Calculated properties

DFT (r2SCAN) run on Ba1 O2 Sr1 in R-3m finished: volume = 19.2 Å³/atom
DFT (r2SCAN) run on Ga1 Hf1 Pd2 in P6_3/mmc finished: volume = 16.8 Å³/atom
DFT (r2SCAN) run on Hf1 K2 O6 Te1 in R3, NM calculation finished: volume = 15.7 Å³/atom
r2SCAN+U run on F2 Fe1 O2 Sb1 in C2/c finished: volume = 13.3 Å³/atom; vs experimental value: volume = 13.15 Å³/atom (293 K, diffraction)
DFT (r2SCAN) run on B1 K1 Na2 O3 in Pmmn finished: volume = 13.2 Å³/atom; vs experimental value: volume = 13.45 Å³/atom (diffraction)
LAK run on Ca1 P2 Sr2 in Pnma finished: volume = 29.5 Å³/atom
r2SCAN+rVV10 run on As2 Ba1 Ca1 Mg1 in Cmc2_1 finished: volume = 27.9 Å³/atom
r2SCAN+rVV10 run on Ag1 Cd1 Ga1 Te3 in Cm finished: volume = 31.7 Å³/atom
r2SCAN+rVV10 run on Mg3 S1 Se2 in Cc finished: volume = 24.8 Å³/atom
r2SCAN+U run on O6 Sc3 V1 in Ia-3 finished: volume = 11.5 Å³/atom
DFT (r2SCAN) run on Ag2 O8 Sr5 in I4/mmm finished: volume = 15.0 Å³/atom
DFT (r2SCAN) run on Zr2Mn3Ni in P63/mmc finished: volume = 16.1 Å³/atom